CaRuPb₂O₆ (R3), R3 atomic arrangement with 43% mixed pairs
functional: DFT-HSE06
largest single-site spin moment (m_max): 1.661 Bohr magnetons

Rb₂MnBr₄ (Fmmm)
functional: revTPSS
largest single-site spin moment (m_max): 4.346 Bohr magnetons

CuMnO₂ (P1̄)
functional: DFT-r2SCAN
largest single-site spin moment (m_max): 3.699 Bohr magnetons
expt.: ordered moment = 3.05 μB (triclinic, magnetically ordered, powder, for Mn, earlier neutron diffraction)

NaTbO₂ (C2/m), P2/m atomic arrangement with 50% mixed pairs
functional: DFT-r2SCAN
largest single-site spin moment (m_max): 5.810 Bohr magnetons

VBr₂Cl (Ama2), same cell size and shape as TiBr₂Cl
functional: HSE12
largest single-site spin moment (m_max): 1.856 Bohr magnetons

Na2VS2F (C2/m), at 4 GPa
functional: DFT-HSE06
largest single-site spin moment (m_max): 1.786 Bohr magnetons

C₁₂H₃₆Cl₁₂O₆S₆Tc₃ (P1̄)
functional: r2SCAN0
largest single-site spin moment (m_max): 2.593 Bohr magnetons

hedenbergite (CaFeSi₂O₆), ferromagnetic order
functional: DFT-r2SCAN
largest single-site spin moment (m_max): 3.677 Bohr magnetons

NdRu₂AsP (I4mm), same cell size and shape as LaRu₂AsP
functional: DFT-PBEsol
largest single-site spin moment (m_max): 3.345 Bohr magnetons

CaReF6 (R-3)
functional: B1WC
largest single-site spin moment (m_max): 2.598 Bohr magnetons
median ħω of optical transitions: 12.99 eV

Rb₂KCrI₆ (P3̄m1)
functional: DFT-r2SCAN
largest single-site spin moment (m_max): 3.216 Bohr magnetons

RbCoGaF6 (P312)
functional: DFT-PBEsol
largest single-site spin moment (m_max): 2.614 Bohr magnetons